Simulation summary

| compound | symmetry | case | method | remark | result | lab value |
|---|---|---|---|---|---|---|
| Ba2Sb2O2Te3 | C2/m | - | r2SCAN+D3(BJ) | doubtful: it includes the strain energy of another functional's geometry | formation energy -1.6 eV atom⁻¹ | - |
| Si2GeSn | P3m1 | -3% biaxial strain in the (10-10) plane | HISS+SOC | - | calculated bandgap 0.0 eV | - |
| GeO2 | Ima2 | -1% uniaxial strain along [100] | HSE | - | calculated minimum direct energy gap 5.850 eV | unstrained GeO2 (rutile, P42/mnm): band gap 4.68 eV (10 K, optical absorption) |
| tetragonal HgNa$_2$SiSe$_4$ | #121 | - | HISS | - | bulk modulus 36 GPa | - |
| orthorhombic TeO$_2$ | #26 | - | HSE06+D3(BJ) | - | V/N 15 Å^3/atom | TeO2 (P41212): volume 14.70 Å³/atom (diffraction) |
| GaAl4N5 | Immm | at 3 GPa | GGA-PBEsol | - | V/N 8 Å^3/atom | - |
| Cu2SiO4 | I-42d | +1.6% biaxial strain in the (001) plane | HSE03 | - | V/N 11 Å^3/atom | - |
| HfMoS4 | Pm | - | HSE06+D3(BJ) | - | lowest optical-branch frequency at the BZ center (negative for an imaginary mode) 106.2 cm^-1 | - |
| Mg2Sc2MoWO8 | C2/m | - | HSE | not the ground state | V/N 12 Å^3/atom | - |
| CuGePSe | R3m | on the lattice of CuGePS | SevenNet-0 (machine-learned potential) | - | lowest optical-branch frequency at the BZ center (negative for an imaginary mode) 37.96 cm^-1 | - |
| rhombohedral CO$_2$ | #166 | at a pressure of 1.5 GPa | MACE-MPA-0+D3(BJ) (machine-learned potential) | without LO-TO splitting | highest-frequency Γ mode without LO–TO splitting 2338 cm^-1 | CO2 (alpha-CO2 (cubic), Pa-3): highest zone-centre phonon 2344 cm⁻¹ (film, 65 K, infrared transmission spectroscopy) |
| Pt3B2 | R-3c | - | PET-OMAD-S (machine-learned potential) | - | G$_H$ 83.47 GPa; VRH-averaged elastic modulus E 225.9 GPa; second-order elastic constant C$_{11}$ 365.2 GPa; second-order elastic constant C$_{12}$ 216.3 GPa; second-order elastic constant C$_{13}$ 218.5 GPa; second-order elastic constant C$_{33}$ 289.8 GPa | - |
| B3N2P | I-4m2 | - | GGA-PBEsol | without LO-TO splitting | highest-frequency Γ mode without LO–TO splitting 1035 cm^-1 | - |
| trigonal In$_6$P$_3$NSb$_2$ | #156 | - | r²SCAN | - | formation energy -0.1 eV atom⁻¹ | - |
| tetragonal PtRh$_2$Ru | #119 | ε_[001] = +1.5%, uniaxial | GGA-PBEsol | - | V/N 14 Å^3/atom | - |
| tetragonal PdTa | #129 | - | GGA-PBEsol | without LO-TO splitting | highest-frequency Γ mode without LO–TO splitting 196 cm^-1 | - |